Crystal; Space group; System; Functional; Remark; Result; experiment
AlMoO3; No. 11; -; r2SCAN+U; -; "free path beyond which half of the heat is carried at 300 K by the Boltzmann equation in r2SCAN+U 114.9 nm; share of the heat-carrying phonons' scattering that is by four-phonon collisions at 300 K by the Boltzmann equation in r2SCAN+U 3.8 %; rise in the lattice thermal conductivity in r2SCAN+U at 300 K with one isotope of each element 5.2 %"; -
SmAc3Be4O10; No. 1; -; r2SCAN meta-GGA; -; volume 11.9 Å³/atom; -
Ti4TeO11; No. 2; temperature: 300; Boltzmann equation in the hybrid HSE06; -; "mean lattice thermal conductivity at 300 K by the Boltzmann equation in HSE06 3.71 W/(m K); lattice thermal conductivity in HSE06 at 300 K in the worst direction 2.72 W/(m K); ratio of the lattice thermal conductivity in HSE06 at 300 K in the best direction to that in the worst 2; mean width of the phonons, as a share of their frequency, in HSE06 at 300 K 3.1 %; share of the lattice thermal conductivity that is tunnelling between modes at 300 K by the Boltzmann equation in HSE06 26.97 %"; -
ScZr4N5; I4/m; -; r2SCAN meta-GGA; -; "shear modulus 167 GPa; Young's modulus 411 GPa"; -
PtZn4; Cmcm; (010) surface; r2SCAN meta-GGA; -; surface energy 1.20 J/m2; -
MgWO4 (magnesium tungstate); No. 2; -; r2SCAN meta-GGA; -; "electronic permittivity 2.62; lowest optical vibration at Γ 51 cm⁻¹; highest vibration at Γ, with the longitudinal shift 1020 cm⁻¹"; -
AlSiS3; No. 12; -; r2SCAN meta-GGA; -; volume 20.1 Å³/atom; -
Cu2V6O15; No. 2; -; r2SCAN meta-GGA; -; volume 11.6 Å³/atom; -
Ca5Sm2Rh; No. 12; (40-1) facet; DFT (PBEsol); -; surface energy 0.52 J/m2; -
Pt6GaAl; No. 225; (111) facet; r2SCAN meta-GGA; -; surface energy 1.69 J/m2; -
OF2 (oxygen difluoride); No. 41; (110) facet; r2SCAN+rVV10; -; ionization energy 8.09 eV; -
CaMgTe2; P-3m1; -; r2SCAN+rVV10; -; formation energy -1.45 eV/atom; -
InB3O6; No. 148; wavelength: 193, thickness: 1200, diameter: 40, bias: 3, gap: HSE06, bands: semilocal; HSE06, with r2SCAN's spin-orbit correction; -; theoretical band gap in the photodiode 5.70 eV; -
NOF3 (trifluoramine oxide); No. 9; (110) facet; r2SCAN+rVV10; -; surface energy 0.09 J/m2; -
Hf2ZrB2C2; No. 166; -; r2SCAN meta-GGA; -; bulk modulus 240 GPa; -
Ac2Ge2O7; No. 227; carriers: holes; HSE06 hybrid DFT; -; least vertical distance from the holes' band to the next, near its edge, in HSE06 0.27 eV; -
Ag2Au2SiSe4; No. 5; temperature: 300; Boltzmann equation in r2SCAN+rVV10; -; mean width of the phonons, as a share of their frequency, at 300 K by the Boltzmann equation in r2SCAN 11.63 %; -
FeAl(BO3)2; No. 148; temperature: 300, grain: 20, mass of: Al, mass: 55.9; Boltzmann equation in r2SCAN+U, with Al's mass set to 55.9; without scattering by spins; "lattice thermal conductivity along b at 300 K by the Boltzmann equation in r2SCAN+U, with one element's mass changed 20.50 W/(m K); lattice thermal conductivity along c at 300 K by the Boltzmann equation in r2SCAN+U, with one element's mass changed 17.56 W/(m K); mean lattice thermal conductivity in grains of 20 nm at 300 K by the Boltzmann equation in r2SCAN+U, with one element's mass changed 7.47 W/(m K)"; -
CrSi2-type tantalum digermanide; -; -; r2SCAN meta-GGA; -; "spin polarisation of the current, negative for the minority spin 0.00 %; lowest plasma frequency of any direction 3.82 eV; highest plasma frequency of any direction 3.88 eV; resistivity times mean free path 17.4 10⁻¹⁶ Ω m²; resistivity times mean free path, along the best axis 16.4 10⁻¹⁶ Ω m²; resistivity times mean free path, along the worst axis 19.8 10⁻¹⁶ Ω m²"; -
RbMnP; No. 129; double counting: following, kelvin: 600; PBEsol+DMFT at 600 K, paramagnetic; -; "paramagnet's gap by DMFT 0.7 eV; paramagnet's largest lasting local moment along one axis by DMFT 4.50 μB; largest instantaneous local moment along one axis by DMFT 4.59 μB"; -
TiGe7O16; No. 3; -; HSE06 hybrid DFT; -; lattice thermal conductivity in its best direction at 300 K by the Boltzmann equation in HSE06 21.12 W/(m K); -
Co3RhSn3Ge3Te6; No. 146; -; r2SCAN meta-GGA; -; lattice thermal conductivity in its best direction at 300 K by the Boltzmann equation in r2SCAN 5.28 W/(m K); -
MgSiP2 (magnesium silicon phosphide); No. 33; -; HSEsol; -; volume 20.6 Å³/atom; MgSiP2 (I-42d): volume 20.65 Å³/atom (diffraction)
Sr3LaAgMn2O9; Cc; -; r2SCAN+U; -; formation energy -2.56 eV/atom; -
CaSc3V2Mo2C8; No. 156; (10-10) facet; DFT (PBEsol); -; surface energy 2.13 J/m2; -
RuBe3; No. 139; (114) facet; r2SCAN meta-GGA; -; surface energy 2.66 J/m2; -
NaCuSiS3; No. 9; -; a fit to the RPA's screening (on r2SCAN's bands); -; inverse range of the screening 1.22 Å⁻¹; -
Ca2AgO3; No. 2; -; an independent-particle absorption spectrum (r2SCAN, shifted to HSE06's gap); -; "theoretical height of the onset of absorption above the band gap 0.08 eV; birefringence at 589 nm 1.183; refractive index at 589 nm 2.01"; -
half-Heusler zirconium nickel tin; No. 216; -; r2SCAN meta-GGA; -; volume 19.1 Å³/atom; volume 18.91 Å³/atom (diffraction)
CuAs2; No. 14; temperature: 600, bands: hse06, carriers: electrons, doping: 19; r2SCAN's bands fitted to HSE06's (with spin-orbit coupling); -; band gap of the bands used, in HSE06 with spin-orbit coupling 1.14 eV; -
TaWB2; No. 119; spin-orbit: if heavy; Eliashberg theory (on r2SCAN's linear response, with PBEsol's spin-orbit correction); -; "superconducting temperature by isotropic Eliashberg theory in r2SCAN, with any correction for spin-orbit coupling 0.7 K; superconducting temperature by anisotropic Eliashberg theory in r2SCAN, with any correction for spin-orbit coupling 0.8 K; electron-phonon coupling λ 0.42; logarithmic mean energy of the phonons that couple 27.1 meV; Sommerfeld coefficient γ in r2SCAN, with any correction for spin-orbit coupling 3.86 mJ/(mol K²); London penetration depth without defects in r2SCAN, with any correction for spin-orbit coupling 48 nm"; -
CuFeSe2 (copper iron selenide); No. 115; temperature: 300; r2SCAN meta-GGA; without scattering by spins; "lattice thermal conductivity in its best direction at 300 K by the Boltzmann equation in r2SCAN 8.72 W/(m K); mean lattice thermal conductivity with one isotope of each element at 300 K by the Boltzmann equation in r2SCAN 8.43 W/(m K); lattice thermal conductivity along a at 300 K by the Boltzmann equation in r2SCAN 8.72 W/(m K); lattice thermal conductivity along b at 300 K by the Boltzmann equation in r2SCAN 8.72 W/(m K); lattice thermal conductivity along c at 300 K by the Boltzmann equation in r2SCAN 7.59 W/(m K)"; -